KBa<sub>2</sub>GaSe<sub>4</sub> in I-42m by r²SCAN+rVV10 -> formation energy -1.7 eV per atom
Li<sub>2</sub>S in P-62m by r²SCAN+rVV10 -> formation energy -1.4 eV per atom; vs observed: Li2S (Fm-3m): formation enthalpy -441.4 kJ/mol (298 K)
YIn in P4/mmm, no spin by r2SCAN -> formation energy -0.6 eV per atom
KO in Immm by PBE -> formation energy -1.0 eV per atom; vs observed: K2O2 (Cmce): formation enthalpy -495.8 kJ/mol (298 K)
KB3O5 in Cc by r2SCAN -> formation energy -2.6 eV per atom; vs observed: K2B6O10 (phase not stated): formation enthalpy -1107.4 kcal/mol (polycrystal, 298 K, solution calorimetry)
Sc<sub>2</sub>OCl in R-3m by r²SCAN+rVV10 -> formation energy -2.2 eV per atom
Ca2LaBr6 in P21/m by r²SCAN+rVV10 -> formation energy -2.2 eV per atom
NbF<sub>4</sub> in C2/m, spin-unpolarized by r²SCAN+rVV10 -> formation energy -3.1 eV per atom
K<sub>4</sub>LiInSn<sub>3</sub> in Cc by PBE -> formation energy -0.3 eV per atom
Mg<sub>2</sub>PN<sub>3</sub> in Cc by r2SCAN -> formation energy -1.0 eV per atom
CuScS<sub>2</sub> in P-3m1 by r2SCAN -> formation energy -1.4 eV per atom
Sr<sub>2</sub>Mn<sub>2</sub>CmO<sub>7</sub> in I4/mmm by r2SCAN -> formation energy -2.8 eV per atom
AgBiSeBr<sub>2</sub> in Pnma by HSE06+D3 -> formation energy -0.5 eV per atom
GdYAl<sub>2</sub>O<sub>6</sub> in P2<sub>1</sub>/m by r2SCAN -> formation energy -3.6 eV per atom
AlOF in P31m by r²SCAN+D4 -> formation energy -3.4 eV per atom
Mg<sub>4</sub>Ni<sub>2</sub>PtO<sub>8</sub> in I4/mmm by r2SCAN -> formation energy -2.0 eV per atom